DFT results

Calculations on a (112)-oriented Y2Ir2Cd surface in Immm with DFT (r2SCAN) yield a surface energy γ of 1.22 J/m^2. Calculations on Ga27SbAs26 in F-43m with DFT (r2SCAN) yield a shear modulus of 47 GPa and a modulus of elasticity in tension of 116 GPa. With DFT (r2SCAN), we obtain for a (111)-oriented LiSc2Tc surface in Fm-3m a work function of 3.06 eV. Calculations on H at an interstitial site in zinc-blende InP in F-43m with the study of a defect (r2SCAN, against HSE06's band edges) yield an E_f(H_i⁺, EF = E_VBM) of 1.02 eV. With r2SCAN+rVV10, we obtain for BaRhIn2 in Cmcm a bulk modulus B of 50 GPa, a shear modulus of 26 GPa and a modulus of elasticity in tension of 66 GPa. With DFT (PBEsol), we obtain for ScAu2In in Fm-3m a magnetic moment of 0.00 μB per atom. Calculations on BiGa15N16 in P3m1 with r2SCANh yield a magnetic moment of 0.00 μB per atom. With hybrid DFT (HSE06), we obtain for Na7Lu8AuS16 in C2/m (no spin) a mean atomic volume of 21.9 Å^3/atom. With r2SCAN+rVV10, we obtain for La3TlO in Pm-3m an enthalpy of formation of -1.57 eV per atom. Calculations on ScAuGe in P63mc with DFT (r2SCAN) yield a mean atomic volume of 18.6 Å^3/atom. As measured, ScAuGe (P63mc) has a volume of 18.34 Å³/atom (diffraction). Calculations on a (010)-oriented Y3Os8B6 surface in Fmmm with r2SCAN+rVV10 yield a surface energy γ of 2.58 J/m^2. Calculations on ScOs3B4 in Cmcm with r2SCAN+rVV10 yield a magnetic moment of 0.00 μB per atom.